Calculated properties

According to MACE-MPA-0 (machine-learned potential), W<sub>4</sub>FeNiB<sub>4</sub> (space group C2/m) has a cell volume per atom of 10.4 Å³ per atom.
At the GGA-PBEsol level, CuZn<sub>3</sub>Sn<sub>2</sub> (space group Pmm2) (biaxial ε<sub>∥</sub> = +0.5%, (100) plane) shows a cell volume per atom of 18.8 Å³ per atom.
According to PET-OMat-S (machine-learned potential), ordered Ge<sub>0.5</sub>Si<sub>2.5</sub>N<sub>4</sub> (space group Pm) (biaxial ε<sub>∥</sub> = -1.6%, (001) plane) has a cell volume per atom of 10.7 Å³ per atom.
When unstrained Ta2O5 (Pmmm) is measured, the volume is 12.73 Å³/atom (diffraction). At the PET-OMAD-S (machine-learned potential) level, Ta2O5 (space group Cmmm) (+1% uniaxial strain along [010]) shows a cell volume per atom of 13.8 Å³ per atom.
At the r²SCAN level, Ni<sub>3</sub>Sn<sub>2</sub>Sb<sub>2</sub> (space group C2/m) shows a cell volume per atom of 18.1 Å³ per atom.
When ZnTe (F-43m) is measured, the volume is 28.08 Å³/atom (diffraction). At the MACE-MPA-0 (machine-learned potential) level, ZnTe (space group P6<sub>3</sub>/mmc) shows a cell volume per atom of 24.2 Å³ per atom.
In experiments on unstrained ZnAl2O4 (Fd-3m), the volume is 9.44 Å³/atom (diffraction). According to GGA-PBE, ZnAl<sub>2</sub>O<sub>4</sub> spinel (biaxial ε<sub>∥</sub> = -1.6%, (001) plane) has a cell volume per atom of 9.6 Å³ per atom.
At the vdW-DF level, SnMoS4 (space group P2/m) shows a cell volume per atom of 23.6 Å³ per atom.
Experimentally, Ge (Fd-3m) has a volume of 22.64 Å³/atom (298 K, diffraction). According to r²SCAN, hexagonal-diamond Ge (space group P6<sub>3</sub>/mmc) has a cell volume per atom of 22.9 Å³ per atom.
At the PET-OMat-S (machine-learned potential) level, Mo7Ag (space group C2/m) (-1% biaxial strain in the (001) plane) shows a cell volume per atom of 15.8 Å³ per atom.
At the PET-OMat-S (machine-learned potential) level, HfPtSi<sub>4</sub> (space group Amm2) (under an applied pressure of 4 GPa) shows a cell volume per atom of 14.9 Å³ per atom.
According to rev-vdW-DF2, ordered Sn<sub>0.25</sub>Ge<sub>0.375</sub>Si<sub>0.375</sub> (space group P3m1) has a cell volume per atom of 25.1 Å³ per atom.
According to SevenNet-0 (machine-learned potential), ordered Mg<sub>2</sub>Sn<sub>0.5</sub>Si<sub>0.5</sub>O<sub>4</sub> (space group P2/m) (under an applied pressure of 3 GPa) has a cell volume per atom of 10.0 Å³ per atom.
At the PET-MAD-S 1.6 (machine-learned potential) level, AlB<sub>3</sub>N<sub>2</sub>As<sub>2</sub> (space group Cm) shows a cell volume per atom of 10.9 Å³ per atom.
At the optB88-vdW level, AlB2-type NbB<sub>2</sub> (space group P6/mmm) shows a cell volume per atom of 9.4 Å³ per atom.
At the LDA level, MgCdTe2 (space group P3m1) shows a cell volume per atom of 32.8 Å³ per atom.
Experiment gives CdCl2 (R-3m) a volume of 24.94 Å³/atom (diffraction). According to rev-vdW-DF2, CdCl<sub>2</sub> (space group R-3m) has a cell volume per atom of 25.0 Å³ per atom.
In experiments on unstrained TiO2 (P42/mnm), the volume is 10.40 Å³/atom (diffraction). According to r²SCAN, rutile TiO<sub>2</sub> (space group P4<sub>2</sub>/mnm) (biaxial ε<sub>∥</sub> = +1.5%, (001) plane) has a cell volume per atom of 10.7 Å³ per atom.
According to optB88-vdW, SrCo<sub>2</sub>Ge<sub>2</sub> (space group I4/mmm) has a cell volume per atom of 17.7 Å³ per atom.
At the r²SCAN level, Ti<sub>3</sub>N<sub>2</sub>O<sub>3</sub> (space group Cm) shows a cell volume per atom of 11.4 Å³ per atom.
At the PET-MAD-S 1.6 (machine-learned potential) level, InAuO (space group Cmme) (under an applied pressure of 6 GPa) shows a cell volume per atom of 17.9 Å³ per atom.
At the GGA-PBE level, ordered Ta<sub>0.5</sub>Nb<sub>0.5</sub>As<sub>0.5</sub>P<sub>0.5</sub> (space group Imm2) (biaxial ε<sub>∥</sub> = -1.5%, (001) plane) shows a cell volume per atom of 16.6 Å³ per atom.
At the PET-MAD-S 1.6 (machine-learned potential) level, GeIn2S2Te2 (space group Imm2) shows a cell volume per atom of 26.2 Å³ per atom.
At the PET-OMat-S (machine-learned potential) level, LiRhPtBi (space group F-43m) (under an applied pressure of 6 GPa) shows a cell volume per atom of 16.2 Å³ per atom.